Formula  Symmetry  System  measured  Theory  Remark  Largest spin moment on one atom [μB]
MnMgO₃ ilmenite  -  -  ordered moment = 2.527 μB (for Mn, 3 K, powder neutron diffraction)  PBEsol  -  2.651
ordered Mg₂Si₀.₅Ge₀.₅  P4/mmm  neutral vacant Ge site (VGe), calculated in a cell of 24 atoms  -  LDA  -  0.000
CsCNS  Pnma  Sb at the S position (SbS), 12.5% Sb-doped  -  r2SCAN  doubtful  0.104
wurtzite SiC  -  Fe at the Si position (FeSi), 1 out of 18  -  r2SCAN  -  3.329
CdCl2-type NiI2  R-3m  sheet, 2 layers  -  PBE+D3(BJ)  not the ground state  1.229
NiSrO₂  Cmcm  -  -  r2SCAN  -  0.000
AgCrS2  R3m  (11-20) surface, 3.5 Å film  -  PBEsol  -  2.807
CoNa₃F₆  Fm3̄m  -  -  PBEsol  -  3.100